Crystal  Symmetry  System  observed  Functional  Remark  Result
orthorhombic Ni$_{5}$GeAs$_{2}$  Immm  (001)-oriented surface, 11.2 Å thick film  -  r2SCAN+rVV10  -  DOS within ~0.2 eV of E$_{F}$ 0.578 states/eV per atom
CuPdCa$_{3}$  -  slab cut parallel to the (010) plane, ca. 8 Å thick, in the ordered crystal's own setting, outermost Ca sites occupied by Ba  -  HSE03  -  calculated bandgap 0.00 eV
ZrAg5  C2/m  (110) surface, 11.0 Å film  -  hybrid DFT (HSE06)  -  WF 4.06 eV
orthorhombic GaPd$_{2}$GdSi$_{2}$  Cmmm  -  -  DFT (PBEsol)  -  formation enthalpy -0.74 eV per atom
tetragonal Ni$_{2}$Mn  I4$_{1}$/amd  (001)-oriented surface, 10.8 Å thick film  -  HSEsol  -  calculated bandgap 0.00 eV
Nb5Si3  Fmmm  Y substituting for Nb (site 3 of 3), 1 in 20  -  DFT (r2SCAN)  -  DOS within ~0.4 eV of E$_{F}$ 0.365 states/eV per atom
tetragonal Ru$_{2}$TbP$_{2}$  I4/mmm  (100)-oriented surface, 4.0 Å thick film  -  PBEsol+DMFT  -  maximum dynamically screened moment of a d shell in the paramagnetic state 0.118 μ_B; largest instantaneous d-electron local moment 1.457 μ_B; effective mass enhancement 1.125
AlAg$_{2}$Mn$_{2}$S$_{6}$  -  slab cut parallel to the (010) plane, ca. 10 Å thick, in the ordered crystal's own setting  -  WC  -  net magnetization 0.56 μB per atom
hexagonal Ni$_{3}$W  P6$_{3}$/mmc  -  -  TM  -  DOS within ~0.2 eV of E$_{F}$ 0.965 states/eV per atom
monoclinic AlAg$_{2}$  Cm  neutral Ag vacancy defect (site 3 of 4), 36-site supercell, μ_Al at the Al-rich limit  -  OFR2  doubtful: it includes the strain energy of another functional's geometry  defect formation energy 0.76 eV
rhombohedral Sn$_{4}$AgCo$_{2}$  R-3m  (10-11)-oriented surface, 7.1 Å thick film  -  HISS  -  DOS within ~0.2 eV of E$_{F}$ 0.441 states/eV per atom
trigonal TiHfSe$_{2}$Te$_{2}$  P3m1  Te-site P (site 2 of 4), sublattice concentration 1/12  -  PET-MAD-S 1.6 (machine-learned potential)  doubtful: it includes the strain energy of another functional's geometry  substitution energy 0.92 eV
trigonal WMnBaO$_{6}$  P312  neutral O vacancy defect, supercell size: 27 atoms  -  hybrid DFT (HSE06)  -  calculated width of the largest electronic gap close to E$_{F}$ 3.393 eV; calculated E$_{LUMO}$ − E$_{HOMO}$ 3.393 eV; total spin magnetic moment of the cell 11 μ_B; maximum local spin moment 3.420 μ_B
rhombohedral NiSrF$_{6}$  R-3m  (11-20)-oriented surface, 7.1 Å thick film  -  r2SCAN+rVV10  -  surface energy per unit area 0.39 J m⁻²
Hf8Si  I4/mmm  -  -  PET-OMat-S (machine-learned potential)  -  C$_{44}$ 67.46 GPa; VRH Poisson's ratio 0.286; longitudinal acoustic velocity (polycrystalline average) 3.707 km/s; isotropic aggregate V$_{S}$ 2.030 km/s; Debye temperature from elastic constants 243.8 K
Pd2NiAu  R-3m  -  -  EAM (force field)  -  C$_{44}$ 37.13 GPa; VRH Poisson's ratio 0.388; longitudinal acoustic velocity (polycrystalline average) 4.132 km/s; isotropic aggregate V$_{S}$ 1.769 km/s; Debye temperature from elastic constants 243.3 K
monoclinic Y$_{6}$C$_{2}$N  C2/m  neutral Y vacancy defect (next to 3 C), supercell size: 36 atoms, reference: pure elements  -  DFT (LDA)  doubtful: it includes the strain energy of another functional's geometry  defect formation energy 3.74 eV
monoclinic MoTi$_{4}$  P2$_{1}$/m  -  -  hybrid DFT (HSE06)  -  calculated bandgap 0.00 eV
orthorhombic Ir$_{5}$Co$_{3}$Rh  Imm2  -  -  MACE-MPA-0 (machine-learned potential)  -  Voigt–Reuss–Hill shear modulus 169.5 GPa; Hill Young's modulus E$_{H}$ 427.8 GPa; largest normal-mode wavenumber at the simulation cell's Brillouin-zone center 211.3 cm-1; E$_{mix}$ (ref. RhCo$_{8}$ and RhIr$_{8}$, both I4/mmm) 30.70 meV atom⁻¹; VRH Poisson's ratio 0.262; longitudinal acoustic velocity (polycrystalline average) 5.553 km/s
monoclinic RbCsO$_{2}$Cl  Cm  (010)-oriented surface, 4.9 Å thick film  -  DFT (r2SCAN)  -  average nearest-neighbor distance 2.313 angstrom; geometric slab thickness excluding atomic radii 2.737 angstrom; minimum interatomic distance 1.334 angstrom
orthorhombic Ir$_{4}$ScLa$_{2}$Sb$_{3}$  C222  Ir-site Pd (site 1 of 3), sublattice concentration 1/12  -  DFT (r2SCAN)  -  lattice parameter a 6.180 angstrom; b-axis lattice constant 6.244 angstrom; c-axis length 11.24 angstrom; mean dopant-site bond length (CN = 4) 2.632 angstrom; per-atom volume change ΔV/V$_{0}$ 0.780 %
rhombohedral Pd$_{2}$PtTe$_{6}$  R-3  (11-20)-oriented surface, 10.5 Å thick film  -  DFT (PBEsol)  -  DOS within ~0.2 eV of E$_{F}$ 0.385 states/eV per atom
LaAl  Cmcm  -  -  hybrid DFT (HSE06)  -  DOS within ~0.4 eV of E$_{F}$ 0.472 states/eV per atom
Ba2Pt4Cu5Au  Cmmm  -  -  PET-OMAD-S (machine-learned potential)  -  isotropic aggregate V$_{S}$ 1.857 km/s; Debye temperature from elastic constants 237.0 K
rhombohedral Sb$_{3}$Se$_{4}$  R-3m  Se-site P (3-fold site), sublattice concentration 1/16  -  SevenNet-l3i5 (machine-learned potential)  doubtful: it includes the strain energy of another functional's geometry  substitution energy 0.27 eV
TlGaF6  R-3  neutral Tl vacancy, 32-atom cell, from the pure elements  -  SevenNet-0 (machine-learned potential)  -  defect formation energy 9.00 eV
tetragonal VNbTi  P4/nmm  -  VNbTi (alloy, Im-3m): shear modulus 35.8 GPa (Hill average of constants from in-situ neutron diffraction), Young's modulus 97.4 GPa (Hill average of constants from in-situ neutron diffraction)  DFT (PBEsol)  -  DOS within ~0.2 eV of E$_{F}$ 1.512 states/eV per atom; Voigt–Reuss–Hill shear modulus 32.74 GPa; Hill Young's modulus E$_{H}$ 91.64 GPa; C$_{11}$ 222.4 GPa; C$_{12}$ 114.0 GPa; C$_{13}$ 121.8 GPa
orthorhombic CdCu$_{2}$SiS$_{2}$Se$_{2}$  Fmm2  (110)-oriented surface, 5.5 Å thick film  -  BEEF-vdW  -  calculated minimum direct band gap 1.221 eV
rhombohedral MnMgLi$_{2}$F$_{6}$  R3  neutral Mg vacancy defect, supercell size: 40 atoms  -  DFT (r2SCAN)  -  total spin magnetic moment of the cell 18 μ_B; maximum local spin moment 4.394 μ_B
rhombohedral AuBa$_{3}$  R-3m  (11-20)-oriented surface, 6.9 Å thick film  -  DFT (r2SCAN)  -  DOS within ~0.2 eV of E$_{F}$ 1.353 states/eV per atom
Co$_{3}$Fe$_{4}$  -  slab cut parallel to the (001) plane, ~10 Å thick ({100} of the parent cubic lattice)  -  DFT (PBEsol)  -  lattice parameter a 2.796 angstrom; average nearest-neighbor distance 2.408 angstrom; height difference Δz between the highest and lowest atoms 8.359 angstrom
Co2AgAl  P-6m2  (11-20) surface, 4.0 Å film  -  HISS  -  DOS within ~0.2 eV of E$_{F}$ 0.259 states/eV per atom; maximum local spin moment 2.011 μ_B